In experiments on unstrained AlRu (Pm-3m), the volume is 13.39 Å³/atom (diffraction). Within PBE, CsCl-type AlRu ((001)-plane biaxial strain: +2.4%) is found to have a V/N of 14.0 A^3/atom. Within PBEsol, ordered Sn0.25Si0.25Ge0.5 (Pmm2, no. 25) is found to have a V/N of 24.8 A^3/atom. In the lab, Ta2O5 (Pmmm) at ambient pressure shows a volume of 12.73 Å³/atom (diffraction). Ta2O5 (Pmm2, no. 25) (under an applied pressure of 10 GPa) was studied in LDA, where its V/N equals 11.7 A^3/atom. ordered Hf0.5Zr0.5N (Pmmn, no. 59) was studied in PET-OMat-S (machine-learned potential), where its V/N equals 11.9 A^3/atom. Within PBEsol, RuOS (Pmn21, no. 31) ((001)-plane biaxial strain: +1.6%) is found to have a V/N of 12.1 A^3/atom. PdPt3GeSi3 (Pm, no. 6) ((010)-plane biaxial strain: -3%) was studied in PET-OMAD-S (machine-learned potential), where its V/N equals 14.8 A^3/atom. Within PET-OMAD-S (machine-learned potential), ordered Ag3Zn0.5Mg0.5 (P4/mmm, no. 123) is found to have a V/N of 16.4 A^3/atom. Within PBEsol, CuCoGeSi (Pmc21, no. 26) is found to have a V/N of 12.9 A^3/atom. Within TPSS, L12 PtNi3 (Pm-3m) is found to have a V/N of 11.9 A^3/atom. In experiments on unstrained LaAs (Fm-3m), the volume is 29.09 Å³/atom (diffraction). NaCl-type LaAs ((001)-plane biaxial strain: -1.2%) was studied in CHGNet 0.3.0 (machine-learned potential), where its V/N equals 28.8 A^3/atom. Within PBEsol, VTaSe5 (Pmc21, no. 26) is found to have a V/N of 23.8 A^3/atom. Within r²SCAN, CdZnSn2O6 (R3) is found to have a V/N of 12.2 A^3/atom. Experiment gives MoSi2 (I4/mmm) a volume of 13.42 Å³/atom (diffraction). β-MoSi2 (P6222, no. 180) was studied in PET-MAD-S 1.6 (machine-learned potential), where its V/N equals 13.2 A^3/atom. Within PET-OMat-S (machine-learned potential), AlCu2Ta (P4mm, no. 99) is found to have a V/N of 14.2 A^3/atom. WTiO5 (I4mm, no. 107) (under an applied pressure of 20 GPa) was studied in PBE, where its V/N equals 14.4 A^3/atom. As measured, HfN (Fm-3m) has a volume of 11.53 Å³/atom (diffraction). rock salt HfN (Fm-3m, no. 225) was studied in LDA, where its V/N equals 11.1 A^3/atom.